With GGA-PBE, we obtain for the BNbO4(110) surface (space group #141) (6.6 Å thick film) a conduction band minimum below the vacuum level of 5.21 eV. With PW91, we obtain for the C49 HfSi2(001) surface (space group #63) (9.1 Å thick film) (remark: doubtful: it includes the strain energy of another functional's geometry) a surface energy σ of 1.49 J m-2. With GGA-PBE, we obtain for the point defect V_O[0] (site 2 of 4) in TiO2-B (in the oxygen-rich limit, using a cell of 36 atoms) an E_form of 4.90 eV. With MACE-MPA-0 (machine-learned potential), we obtain for bcc Ag an elastic tensor component C11 of 76.20 GPa, an elastic tensor component C12 of 81.25 GPa and an elastic tensor component C44 of 56.65 GPa. With GGA-PBE, we obtain for the wurtzite ZnO(11-20) surface (8.2 Å thick film) a conduction band minimum below the vacuum level of 4.78 eV. Experiment gives it an electron affinity of 4.38 eV ((11-20) face). Calculations on the point defect N_O (site 4 of 6) in AlGaMg3O6 (space group #160) (on 1 of 24 sublattice sites) with SevenNet-l3i5 (machine-learned potential) yield a ΔE_sub of 4.23 eV. With PBE0@PBE, we obtain for an isolated sheet of SiH (space group #164) (layer count 3) (remark: doubtful: differences from other cells or methods may come from unequal k-meshes, smearings or other settings) a calculated E_g^dir of 3.667 eV. Calculations on the (10-10) surface of TaN (space group P63/mmc) (10.0 Å film) with r2SCAN+rVV10 yield a density of states within about 0.2 eV of the Fermi energy of 0.342 states/eV per atom. With GGA-PBEsol, we obtain for the point defect Lu_Ni[0] in Ni2LuSi2 (space group #139) ((001) biaxial strain ε = -1%, 25-atom cell, relative to the pure elements) an E_form of 2.79 eV. With WC, we obtain for AgCo (space group #123) a density of states within about 0.4 eV of the Fermi energy of 1.189 states/eV per atom, a spin polarisation in the vicinity of the Fermi level of -76.32 % and a largest local spin magnetic moment μ_spin of 1.829 μ_B. With LDA, we obtain for the AlScY2O6(11-20) surface (space group #148) (10.9 Å thick film) (remark: doubtful: it includes the strain energy of another functional's geometry) a surface energy σ of 1.50 J m-2. With HSEsol, we obtain for CNH6F (space group #160) a calculated E_g^dir of 8.409 eV.